First-principles data

Crystal, Symmetry, System, experiment, Method, Remark, Result
enargite-type copper selenophosphate, -, "C_Se defect (site 2 of 3), 1 in 16", undoped Cu3PSe4 (Pmn21): band gap 1.35 eV (optical band gap), HSE06, -, calculated widest gap near the Fermi level 0.605 eV; calculated gap between filled and empty levels 0.059 eV
AuNiSb, F-43m, -, -, LDA, -, density of states within about 0.2 eV of the Fermi level 0.547 states/eV per atom; mean Fermi velocity 7.182 10⁵ m/s
ordered Hg₀.₅Zn₀.₅O, I-42d, "(110) slab, 3.5 Å film", -, HSE06, -, electron affinity 3.89 eV
Mg₂ZnN₂, I4/mmm, "(100) slab, 9.4 Å film", -, LAK, doubtful: it includes the strain energy of another functional's geometry, surface energy 1.64 J/m²
CaMn₂SnO₆, R3, "Co_Mn defect (site 2 of 2), 1 in 8", -, r²SCAN, -, net spin moment of the cell 30 μB; largest spin moment on one atom 4.093 μB
LaCN₂F, P2₁/m, -, -, PET-MAD-S 1.6 (machine-learned potential), -, volume 13.5 Å³ per atom
Ti4Nb3, I4/mmm, -, -, MACE-MPA-0 (machine-learned potential), doubtful: it relaxed to a cell whose proportions differ from the given one's by over 8%; without LO-TO splitting, top optical phonon 201 cm⁻¹
ordered Hf₀.₇₅Zr₀.₂₅SeH₂, R3m, -, -, PET-OMAD-S (machine-learned potential), -, volume 11.7 Å³ per atom
MgRh₂PdB, P4/mmm, "neutral Mg_Rh defect, 30-atom cell, from the pure elements", -, PBEsol, -, defect formation energy -0.38 eV
LaScGa₂, Fm-3m, -, -, LDA, -, density of states within about 0.2 eV of the Fermi level 0.539 states/eV per atom; mean Fermi velocity 4.160 10⁵ m/s
In₃PSb₂, P3m1, "Se_P defect (site 2 of 2), 1 in 6", -, r²SCAN, -, substitution energy -0.38 eV
BaRhIrSn₂, P4/nmm, "neutral Ir_Rh defect, 30-atom cell, from the pure elements", -, r²SCAN+SOC, doubtful: it includes the strain energy of another functional's geometry, defect formation energy 0.49 eV
ordered Ba₀.₇₅Sr₀.₂₅O, Cmmm, "S_O defect (next to 4 Ba and 2 Sr), 12.5% S", -, LMBJ, -, calculated widest gap near the Fermi level 3.476 eV; calculated gap between filled and empty levels 3.476 eV
sodium hydrogen fluoride, Pnnm, "Cd_Na defect, 1 in 8", -, r²SCAN, -, net spin moment of the cell 1 μB; largest spin moment on one atom 0.387 μB
Ga₃NPSb, Imm2, -, -, HSE03, -, density of states within about 0.2 eV of the Fermi level 0.162 states/eV per atom
TaW₂MoP₄, P-6m2, "(11-20) slab, 8.1 Å film", -, PBEsol, -, density of states within about 0.2 eV of the Fermi level 0.797 states/eV per atom
YLuAu₆, Pmm2, -, -, r²SCAN, -, bulk modulus 117 GPa
HfGeSiN4, I212121, -, -, r²SCAN, -, lattice constant a 6.070 Å; lattice constant b 6.937 Å; lattice constant c 7.388 Å
RuNi₂Cu, R3m, "(11-20) slab, 5.1 Å film", -, BLYP, -, density of states within about 0.2 eV of the Fermi level 1.642 states/eV per atom; spin polarisation near the Fermi level -34.92 %; largest spin moment on one atom 0.636 μB
La₃PdSn₃Ge₂, P-62m, -, -, r²SCAN+SOC, -, calculated band gap 0.00 eV
IrRh₃, Pmmm, "(110) slab, 8.8 Å film", -, SOGGA, doubtful, density of states within about 0.2 eV of the Fermi level 1.424 states/eV per atom
diiron silicide, P-3m1, "Mo_Fe defect (next to 2 Fe and 6 Si), 1 in 24", -, r²SCAN, -, largest spin moment on one atom 2.765 μB
NpPt3, P63/mmc, "neutral Np vacancy (site 1 of 2), 32-atom cell, Np-rich", -, PBEsol, -, defect formation energy 3.76 eV
CaNbO3, Pnma, "(001) surface, 5.5 Å film", -, mBEEF, -, density of states within about 0.2 eV of the Fermi level 0.379 states/eV per atom